MEAM (force field) gives nickel monoaluminide [R-3m, no. 166] (uniaxial strain ε = -0.8% along [1-100]) a cell volume per atom of 12.8 Å^3/atom. Experimentally, unstrained NiAl (Pm-3m) has a volume of 11.96 Å³/atom (diffraction).